Computed values

1. KNpRb2S4 (P2/m, no. 10): HSE06 hybrid DFT computed VBM–CBM gap 1.54 eV
2. Y2FePt3Si4 (P-4m2): r2SCAN meta-GGA computed VBM–CBM gap 0.00 eV
3. BiIn14Sb (Amm2, no. 38): r2SCAN meta-GGA computed VBM–CBM gap 0.00 eV
4. Na4S8Zr3 (R-3m, no. 166): HSE06 hybrid DFT computed VBM–CBM gap 2.06 eV
5. As2Ge2NaRb (P3m1, no. 156): r2SCAN+rVV10 computed VBM–CBM gap 0.60 eV
6. GeNaO5Os (C2/c, no. 15): r2SCAN meta-GGA computed VBM–CBM gap 1.10 eV
7. La2MgO12Ru3Sr2 (P1, no. 1): HSE06 hybrid DFT computed VBM–CBM gap 0.47 eV
8. AlBr4H4N (I41/a, no. 88): r2SCAN+rVV10 computed VBM–CBM gap 4.60 eV
9. Nd3O7P (C2/m, no. 12): r2SCAN meta-GGA (remark: 4f levels left out) computed VBM–CBM gap 4.58 eV
10. C13H10O4S2 (P21/m): HSE06 hybrid DFT computed VBM–CBM gap 3.06 eV
11. Nb2NiO10Te2 (P-1, no. 2): HSE06 hybrid DFT computed VBM–CBM gap 4.05 eV
12. Au3CaY (Cmcm, no. 63): r2SCAN meta-GGA computed VBM–CBM gap 0.00 eV
13. As2PTeY4 (P2/m, no. 10): r2SCAN+rVV10 computed VBM–CBM gap 0.00 eV
14. AgBr4LiMg (Imma, no. 74): HSE06 hybrid DFT computed VBM–CBM gap 4.13 eV
15. AuGdSn (P63mc, no. 186): HSE06 hybrid DFT computed VBM–CBM gap 0.00 eV
16. BClSe (C2/m, no. 12): HSE06 hybrid DFT computed VBM–CBM gap 2.89 eV
17. CeRb2SnTe4 (P2/m, no. 10): r2SCAN+rVV10 computed VBM–CBM gap 0.00 eV
18. AgBr6GdNa2 (C2, no. 5): HSE06 hybrid DFT computed VBM–CBM gap 4.35 eV
19. C6H7NO5 (P-1, no. 2): r2SCAN+rVV10 computed VBM–CBM gap 3.20 eV
20. O12S3ZnZr (R3c, no. 161): HSE06 hybrid DFT computed VBM–CBM gap 5.92 eV
21. MgO8P2SrV (P-1, no. 2): HSE06 hybrid DFT computed VBM–CBM gap 3.77 eV
22. Cu2GeHgS2Se2 (Fmm2, no. 42): HSE06 hybrid DFT computed VBM–CBM gap 0.84 eV
23. CsF6P (R-3, no. 148): HSE06 hybrid DFT computed VBM–CBM gap 9.99 eV
24. In2S3 (P21/m, no. 11): r2SCAN meta-GGA computed VBM–CBM gap 1.83 eV [lab value: In2S3 (I41/amd): band gap = 2.12 eV (powder, optical characterisation)]
25. CaMgAmNbO6 (Pc): HSE06 hybrid DFT computed VBM–CBM gap 3.06 eV
26. Cs2EuF5 (C2/m, no. 12): HSE06 hybrid DFT computed VBM–CBM gap 5.13 eV
27. Ca2PaRb3Se6 (C2/m, no. 12): HSE06 hybrid DFT computed VBM–CBM gap 3.07 eV
28. Ca3HfN6Zr2 (C2/m, no. 12): r2SCAN meta-GGA computed VBM–CBM gap 0.83 eV
29. I4MnNi (R-3m, no. 166): r2SCAN+U+rVV10 computed VBM–CBM gap 1.50 eV
30. K6MnTe4 (P63mc): r2SCAN+rVV10 computed VBM–CBM gap 1.99 eV
31. Br5Pb2Tl (I4/mcm, no. 140): HSE06 hybrid DFT computed VBM–CBM gap 3.72 eV
32. C16H8Cl2N6NiO4 (P-1, no. 2): HSE06 hybrid DFT computed VBM–CBM gap 1.80 eV